First-principles data

Formula  Space group  Case  observed  Method  Remark  Result
rhombohedral cadmium germanium nitride  R3m, no. 160  -  -  rev-vdW-DF2  without LO-TO splitting  ω_max(Γ) 810 cm^-1
BiVO4  I41/a  on the lattice of YVO4  -  PBEsol  -  calculated energy band gap 1.76 eV
CsNa2Bi  R-3m  -  -  SCAN0  -  calculated Eg (direct) 1.071 eV
orthorhombic LaBiGa2O6  Imm2, no. 44  -  -  SevenNet-0+D3(BJ) (machine-learned potential)  -  wavenumber of the lowest-lying optical phonon at the Brillouin zone centre (negative if imaginary) -32.05 cm^-1
tetragonal InAl2NP2  I-4m2, no. 119  -  -  MS2  -  electron effective mass m* 0.12 mₑ
rhombohedral Fr4ZnSb2  R-3m, no. 166  -  -  r2SCAN  -  calculated Eg (direct) 1.045 eV
monoclinic KInSi2O6  C2/c, no. 15  -  -  MACE-MPA-0 (machine-learned potential)  -  K0 100 GPa
monoclinic Ga4BAs3Sb2  Cm, no. 8  -  -  PET-OMat-S (machine-learned potential)  -  G_VRH 38.68 GPa; Hill-averaged Young's modulus 95.57 GPa; isotropic Poisson ratio (VRH) 0.235; Vickers hardness (empirical model) 5.841 GPa; polycrystalline P-wave velocity 4.593 km/s; polycrystalline shear wave velocity 2.702 km/s
cubic MgInGa4S8  F-43m, no. 216  -  -  PBEsol  -  K0 75 GPa
cubic Si4C3Ge  P-43m, no. 215  -1.5% biaxial strain in the (001) plane  -  PBEsol+D3(BJ)  -  volume 12.2 Å³/atom
rhombohedral aluminum nitride  R3m, no. 160  -  AlN (F-43m): smallest direct gap = 5.93 eV (film, spectroscopic ellipsometry)  TASK  -  calculated Eg (direct) 5.931 eV
tetragonal RbMgBi  P4/nmm, no. 129  -2.25% biaxial strain in the (110) plane  -  B1WC  without LO-TO splitting  ω_max(Γ) 253 cm^-1